Computed values

compound & symmetry & system & experiment & functional & remark & result \\
\hline
BeCdHgSe$_3$ & P3m1 & (11$\bar{2}$0) surface, d$_{slab}$ = 8.1 Å & - & PBEsol & - & conduction band minimum below the vacuum level 4.33 eV \\
RbCd4As3 & R-3m & Si substituting for As (8-fold site), 1 in 12 & - & PBEsol & - & ΔE$_{sub}$ 0.94 eV \\
MnBi2Se2Te2 & - & Zr substituting for Bi in a sheet, 1 in 8 & - & PBE & doubtful: the moment doesn't fit the electron count, so bands are partly filled on this k-mesh & total spin moment per cell 19.66 Bohr magnetons; maximum site-projected spin moment 4.191 Bohr magnetons \\
gamma-LiAlO$_2$ & - & (001) surface, d$_{slab}$ = 9.4 Å & - & PBE & - & ionisation energy 6.31 eV \\
α-HfNBr & - & atomically thin sheet, 1 ML & - & PBE+D3(BJ) & - & cleaving energy 0.25 J m-2 \\
LiSbTe2 & R-3m & neutral Li-on-Sb antisite, under -1% of biaxial strain in the (0001) plane (on the ordered crystal's own axes), 28-atom cell, from the pure elements & - & r2SCAN & doubtful: it includes the strain energy of another functional's geometry & formation energy E$_f$ -1.02 eV \\
Sc$_2$InN$_3$ & Immm & (001) surface, d$_{slab}$ = 9.6 Å & - & PBEsol & - & average nearest-neighbor distance 2.135 angstrom; geometric slab thickness excluding atomic radii 8.037 angstrom; shortest interatomic distance 2.105 angstrom \\
LaRh$_3$B$_2$ & P6/mmm & neutral La on the Rh site (La$_\text{Rh}$), relative to the pure elements, supercell of 36 atoms & - & PET-MAD-S 1.6 (machine-learned potential) & - & formation energy E$_f$ 3.75 eV \\
Pt2Mo-type VNi2 & Immm & (100) surface, 6.2 Å film & - & PBE & - & vacuum work function 4.01 eV \\
YScInAlN$_4$ & Pm & - & - & PBEsol0 & - & calculated band gap 2.74 eV \\
rock-salt PbSe & Fm-3m & (001) surface, 9.3 Å film & - & WC & doubtful: it includes the strain energy of another functional's geometry & specific surface energy 0.30 J m-2 \\
Ag$_4$In$_2$SnSb & Pmm2 & neutral Sb on the Sn site (Sb$_\text{Sn}$), cell size N$_{atoms}$ = 32 & - & PBE & - & density of states within about 0.4 eV of the Fermi energy 0.369 states/eV per atom \\
MgHf$_2$O$_5$ & Cmcm & (001) surface, d$_{slab}$ = 5.2 Å & - & PBE & - & calculated band gap 3.37 eV \\
quartz (SiO$_2$) & P3$_2$21 & Ga on the Si site (Ga$_\text{Si}$), 1/9 substitution & undoped SiO2 (P3121): band gap = 8.6 eV (XPS valence edge plus core-level electron energy loss onset) & PBE+D3(BJ) & - & calculated max. energy gap near E$_F$ 5.066 eV; calculated gap between the highest occupied and lowest unoccupied levels 0.000 eV \\
TiPdGe & P$\bar{6}$2m & (10$\bar{1}$0) surface, d$_{slab}$ = 9.5 Å & - & PET-OMAD-S (machine-learned potential) & - & specific surface energy 1.89 J m-2 \\
Sr2CuO2Br2 & I4/mmm & neutral Cu vacancy, 35-atom cell, from the pure elements & - & PBE+D4 & doubtful: it includes the strain energy of another functional's geometry & formation energy E$_f$ 0.96 eV \\